At the r²SCAN level, orthorhombic VNa3OS3 in Cmc21, no. 36 shows a cell volume per atom of 21 Å^3/atom. Experiment gives VNa3OS3 (Cmc21) a volume of 21.18 Å³/atom (diffraction).
According to r²SCAN+rVV10, monoclinic PaCl5 in C2/c, no. 15 has a cell volume per atom of 30 Å^3/atom. Measurements on it find a volume of 30.38 Å³/atom (diffraction).
According to r²SCAN, monoclinic Sc4Se5S in C2/m, no. 12 has a cell volume per atom of 24 Å^3/atom.
At the r²SCAN level, monoclinic Ca2CuP2O8 in C2/m, no. 12 shows a cell volume per atom of 13 Å^3/atom.